{"compound": "GaScN2", "space_group": "P3m1", "system": "on the lattice of GaAlN2", "method": "GW (G₀W₀@PBE)", "calculated electronic band gap [eV]": 4.11}
{"compound": "In2AsBi", "space_group": "P-4m2, No. 115", "method": "PBEsol+D3(BJ)", "calculated electronic band gap [eV]": 0.00}
{"compound": "CuAu-ordered GaAs0.5P0.5", "space_group": "P-4m2, No. 115", "system": "-4.5% biaxial strain in the (001) plane, other dimensions held", "method": "PW91", "calculated electronic band gap [eV]": 0.94, "experiment": "unstrained GaAs0.5P0.5 (alloy, F-43m): band gap = 2.0 eV (300 K)"}
{"compound": "GeSiO4", "space_group": "Cmmm", "system": "+1% biaxial strain in the (001) plane", "method": "HSE03", "calculated electronic band gap [eV]": 4.54}
{"compound": "In3AlGa2P6", "space_group": "P31m, No. 157", "system": "+2% biaxial strain in the (0001) plane", "method": "HSE06@PBE", "calculated electronic band gap [eV]": 1.54}
{"compound": "V2MoReSeS7", "system": "sheet", "method": "HSEsol", "calculated electronic band gap [eV]": 1.21}
{"compound": "WMoSTe3", "space_group": "P3m1, No. 156", "system": "+2.4% shear strain between [11-20] and [0001]", "method": "PBE0", "calculated electronic band gap [eV]": 1.47}
{"compound": "anti-K2NiF4-type Ca4Bi2O", "method": "r2SCAN+D3(BJ)", "calculated electronic band gap [eV]": 1.17}
{"compound": "β-ZrNCl", "system": "-3% biaxial strain in the (0001) plane", "method": "r2SCAN+D3(BJ)", "calculated electronic band gap [eV]": 2.07, "experiment": "unstrained ZrNCl (R-3m): band gap = 3.0 eV"}
{"compound": "double perovskite Cs2AgInBr6", "space_group": "Fm-3m", "method": "DFT (r2SCAN)", "calculated electronic band gap [eV]": 0.73, "experiment": "optical gap = 2.36 eV (powder, diffuse reflectance)"}
{"compound": "rock-salt ZrN", "space_group": "Fm-3m, No. 225", "system": "+1.5% uniaxial strain along [001]", "method": "DFT-LDA", "calculated electronic band gap [eV]": 0.00, "experiment": "unstrained ZrN (Fm-3m): band gap = 0 eV (a metal, no gap)"}
{"compound": "YAlInN3", "space_group": "P3m1, No. 156", "method": "DFT (PBEsol)", "calculated electronic band gap [eV]": 1.52}
{"compound": "B2NAs", "space_group": "P-6m2, No. 187", "system": "on the lattice of B2NP", "method": "hybrid DFT (HSE06)", "remark": "doubtful: the step to a band edge, which was taken from another method's bands, may not hold here", "calculated electronic band gap [eV]": 0.37}
{"compound": "CSi3", "space_group": "C2/m, No. 12", "method": "SCAN", "calculated electronic band gap [eV]": 0.00}
{"compound": "PdTaNbS6", "space_group": "Cm, No. 8", "system": "+2.25% uniaxial strain along [010]", "method": "PBE+D3(BJ)", "calculated electronic band gap [eV]": 0.00}
{"compound": "K4ZnP2", "space_group": "R-3m, No. 166", "system": "+1% biaxial strain in the (0001) plane", "method": "HSE06@PBE", "calculated electronic band gap [eV]": 1.53}
{"compound": "AgBiGe2P4", "space_group": "I-4, No. 82", "method": "DFT-LDA", "calculated electronic band gap [eV]": 0.00}
{"compound": "SiZr2TiO8", "space_group": "Pmm2", "method": "mBJ", "calculated electronic band gap [eV]": 3.26}
{"compound": "Hg2Cd2S3Se", "space_group": "P3m1", "method": "B3PW91", "calculated electronic band gap [eV]": 0.86}
{"compound": "CdZrO2Se", "space_group": "P4/mmm, No. 123", "method": "LAK", "calculated electronic band gap [eV]": 0.00}
{"compound": "ordered In0.5Ga1.5O3", "space_group": "R-3, No. 148", "system": "R-3 order with 50% unlike pairs", "method": "HSE06@PBE", "calculated electronic band gap [eV]": 3.34, "experiment": "In0.5Ga1.5O3 (alloy, monoclinic beta-Ga2O3 type (dominant), C2/m): band gap = 4.55 eV (film)"}
{"compound": "cubic perovskite PbSnO3", "space_group": "Pm-3m", "method": "DFT (r2SCAN)", "calculated electronic band gap [eV]": 2.19, "experiment": "PbSnO3 (Fd-3m): band gap = 2.8 eV (powder, UV-vis diffuse reflectance)"}
{"compound": "Li3VO4", "space_group": "Pmn21, No. 31", "method": "HSEsol", "calculated electronic band gap [eV]": 5.68, "experiment": "optical gap = 3.87 eV (single crystal, UV-visible transmission edge)"}
{"compound": "BaTiO3", "space_group": "Amm2, No. 38", "system": "at 2.5 GPa", "method": "GW (G₀W₀@PBE)", "calculated electronic band gap [eV]": 3.50, "experiment": "BaTiO3 (tetragonal, P4mm) at ambient pressure: band gap = 3.3 eV"}